Computed values

Crystal; Space group; System; Theory; Remark; Result; measured
Y₆ZnGeN₈; P4̄2m; neutral Ge self-interstitial (Geᵢ), 32 atoms/cell; DFT-HSE06; -; "calculated largest energy gap near the Fermi level 1.362 eV; calculated highest occupied to lowest unoccupied eigenvalue gap 0.974 eV"; -
La2ScFeO6; P-1; neutral Li interstitial, 30-atom cell; HSEsol; not the ground state; "calculated largest energy gap near the Fermi level 1.371 eV; calculated highest occupied to lowest unoccupied eigenvalue gap 0.226 eV; total magnetization of the cell 14 μB; largest single-site spin moment (m_max) 4.122 μB"; -
Sn3Ge5SeTe7; P1; Ga substituting for Ge (site 5 of 5), 1 in 10; revTPSS; -; "calculated largest energy gap near the Fermi level 0.229 eV; calculated highest occupied to lowest unoccupied eigenvalue gap 0.000 eV"; -
BeZnS₂; I4̄2d; -; DFT-HSE06; -; "calculated largest energy gap near the Fermi level 4.159 eV; calculated highest occupied to lowest unoccupied eigenvalue gap 4.159 eV"; -
Cd5Zn2S4Se3; R3m; neutral Se vacancy (site 2 of 3), 42-atom cell; DFT-HSE06; -; "calculated largest energy gap near the Fermi level 1.480 eV; calculated highest occupied to lowest unoccupied eigenvalue gap 1.480 eV"; -
Lu₄Hf₃O₁₂; P1̄; substitutional S on the O site (SO) (site 6 of 6), 1-in-24 replacement; DFT-HSE06; -; "calculated largest energy gap near the Fermi level 5.054 eV; calculated highest occupied to lowest unoccupied eigenvalue gap 5.054 eV"; -
ordered ZnSn₀.₅Ge₀.₅As₂; I4̄; substitutional In on the Sn site (InSn), 1-in-5 replacement; DFT-HSE06; -; "calculated largest energy gap near the Fermi level 0.808 eV; calculated highest occupied to lowest unoccupied eigenvalue gap 0.000 eV"; -
Lu₂Si₂O₇; C2/m; substitutional Ta on the Lu site (TaLu), 1-in-6 replacement; DSH; -; "calculated largest energy gap near the Fermi level 4.747 eV; calculated highest occupied to lowest unoccupied eigenvalue gap 3.366 eV; total magnetization of the cell 2 μB; largest single-site spin moment (m_max) 1.093 μB"; undoped Lu2Si2O7 (C2/m): optical gap = 7.15 eV (10 K, exciton peak in synchrotron VUV luminescence excitation)
AgNCO; Cmcm; Cl substituting for O, 12.5% Cl; HSE06+D3(BJ); -; "calculated largest energy gap near the Fermi level 2.754 eV; calculated highest occupied to lowest unoccupied eigenvalue gap 0.668 eV; total magnetization of the cell 1 μB; largest single-site spin moment (m_max) 0.267 μB"; undoped AgNCO (Cmcm): optical gap = 4.0 eV (optical)
KLuO₂; R3̄m; neutral Lu-on-K antisite (LuK), 28 atoms/cell; TM; doubtful: the moment doesn't fit the electron count, so bands are partly filled on this k-mesh; "calculated largest energy gap near the Fermi level 2.538 eV; calculated highest occupied to lowest unoccupied eigenvalue gap 0.000 eV"; -
SiO2; P6322; Te substituting for Si, 1 in 12; DFT-PBEsol; -; "calculated largest energy gap near the Fermi level 3.649 eV; calculated highest occupied to lowest unoccupied eigenvalue gap 3.649 eV"; undoped SiO2 (α-quartz, P3121): band gap = 8.9 eV
CuBiHfS₄; Imma; substitutional Zr on the Hf site (ZrHf), 1-in-4 replacement; r2SCAN+D3(BJ)-ATM; -; "calculated largest energy gap near the Fermi level 0.499 eV; calculated highest occupied to lowest unoccupied eigenvalue gap 0.499 eV"; -
Y₃Sc₂In₂N₇; R3m; substitutional La on the Y site (LaY) (site 1 of 3), 1-in-9 replacement; BLYP; -; "calculated largest energy gap near the Fermi level 0.958 eV; calculated highest occupied to lowest unoccupied eigenvalue gap 0.958 eV"; -
In₇Te₁₀; R32; substitutional Ge on the In site (GeIn) (site 3 of 3), 1-in-14 replacement; DFT-HSE06; -; "calculated largest energy gap near the Fermi level 0.515 eV; calculated highest occupied to lowest unoccupied eigenvalue gap 0.311 eV; total magnetization of the cell 1 μB; largest single-site spin moment (m_max) 0.132 μB"; -
reidite (ZrSiO4); I41/a; Fe substituting for Si, 1 in 8; DD-RSH-CAM; doubtful; calculated largest energy gap near the Fermi level 3.942 eV; undoped ZrSiO4 (phase not stated): band gap = 6.5 eV
LaHCl₂; P6₃/mmc; neutral Li interstitial defect (Liᵢ), 32 atoms/cell; DFT (LDA); -; "calculated largest energy gap near the Fermi level 4.029 eV; calculated highest occupied to lowest unoccupied eigenvalue gap 0.000 eV"; -
ordered Cs₀.₅Rb₀.₅LaO₂; P6̄m2; substitutional Hf on the La site (HfLa), 1-in-8 replacement; DFT-HSE06; -; "calculated largest energy gap near the Fermi level 4.184 eV; calculated highest occupied to lowest unoccupied eigenvalue gap 0.000 eV"; -
ordered CuGa₀.₅Al₀.₅SSe; C2; -; DD-RSH-CAM; -; "calculated largest energy gap near the Fermi level 2.739 eV; calculated highest occupied to lowest unoccupied eigenvalue gap 2.739 eV"; -
ordered In₀.₈₇₅Ga₀.₁₂₅Se₀.₆₂₅S₀.₃₇₅; P3m1; substitutional Cl on the S site (ClS) (site 3 of 3), 1-in-12 replacement; r2SCAN+D3(BJ); doubtful: the moment doesn't fit the electron count, so bands are partly filled on this k-mesh; "calculated largest energy gap near the Fermi level 0.581 eV; calculated highest occupied to lowest unoccupied eigenvalue gap 0.000 eV"; -
ordered FrCl₀.₂₅Br₀.₇₅; Pm3̄m; neutral Br self-interstitial (Brᵢ), 32 atoms/cell; DD-RSH-CAM; -; "calculated largest energy gap near the Fermi level 3.731 eV; calculated highest occupied to lowest unoccupied eigenvalue gap 2.726 eV; total magnetization of the cell 1 μB; largest single-site spin moment (m_max) 0.517 μB"; -
chalcopyrite MgGeAs₂; -; substitutional Ti on the Mg site (TiMg), 1-in-8 replacement; DFT-PBEsol; doubtful; calculated largest energy gap near the Fermi level 0.432 eV; -
LuTaO₄; C2/m; substitutional N on the O site (NO) (next to 1 Lu and 2 Ta), 1-in-24 replacement; TPSSh; doubtful; calculated largest energy gap near the Fermi level 2.285 eV; -
TlHgCl₃; Pnma; -; AM05; -; "calculated largest energy gap near the Fermi level 2.679 eV; calculated highest occupied to lowest unoccupied eigenvalue gap 2.679 eV"; band gap = 2.74 eV (single crystal, 292 K, optical absorption edge)
ilmenite-type LiNbO₃; -; substitutional vanadium on the Nb site, 1-in-8 replacement; DFT-PBEsol; -; "calculated largest energy gap near the Fermi level 3.162 eV; calculated highest occupied to lowest unoccupied eigenvalue gap 3.162 eV"; undoped LiNbO3 (trigonal, R3c): band gap = 4.2 eV (single crystal)
GeSi11; R3; -; DFT-HSE06; -; "calculated largest energy gap near the Fermi level 0.955 eV; calculated highest occupied to lowest unoccupied eigenvalue gap 0.955 eV"; -
CsCOF₃; P2₁/c; substitutional N on the O site (NO), 1-in-4 replacement; r2SCAN+D4; doubtful; calculated largest energy gap near the Fermi level 3.478 eV; -
ordered Cd₀.₃₇₅Zn₀.₆₂₅Te; Cm; substitutional Cl on the Te site (ClTe) (site 6 of 8), 1-in-24 replacement; DFT-HSE06; -; "calculated largest energy gap near the Fermi level 1.213 eV; calculated highest occupied to lowest unoccupied eigenvalue gap 0.000 eV"; -
HfSeHBr; -; sheet; DFT-PBEsol; -; "calculated largest energy gap near the Fermi level 2.071 eV; calculated highest occupied to lowest unoccupied eigenvalue gap 2.071 eV"; -
Mg₂Cd₄S₃Se₃; P2/m; neutral F interstitial defect (Fᵢ), 24 atoms/cell; DFT-HSE06; doubtful: a hybrid seldom loses a moment, so this one has probably kept a false state from its start; "calculated largest energy gap near the Fermi level 0.681 eV; calculated highest occupied to lowest unoccupied eigenvalue gap 0.000 eV; total magnetization of the cell 0.000 μB; largest single-site spin moment (m_max) 0.000 μB"; -
Nb₂O₅; C2/m; substitutional Cr on the Nb site (CrNb), 1-in-8 replacement; GW (G0W0@r2SCAN); -; "calculated largest energy gap near the Fermi level 3.134 eV; calculated highest occupied to lowest unoccupied eigenvalue gap 3.134 eV"; Nb2O5 (phase not stated): band gap = 3.4 eV (n-type)
Na3MoCl6; P-31c; -; DD-RSH-CAM; -; "calculated largest energy gap near the Fermi level 6.476 eV; calculated highest occupied to lowest unoccupied eigenvalue gap 6.476 eV; largest single-site spin moment (m_max) 2.397 μB"; -
InGa5S6; P3m1; Al substituting for In, 1 in 4; r2SCAN+D3(BJ)-ATM; -; "calculated largest energy gap near the Fermi level 1.781 eV; calculated highest occupied to lowest unoccupied eigenvalue gap 1.781 eV"; -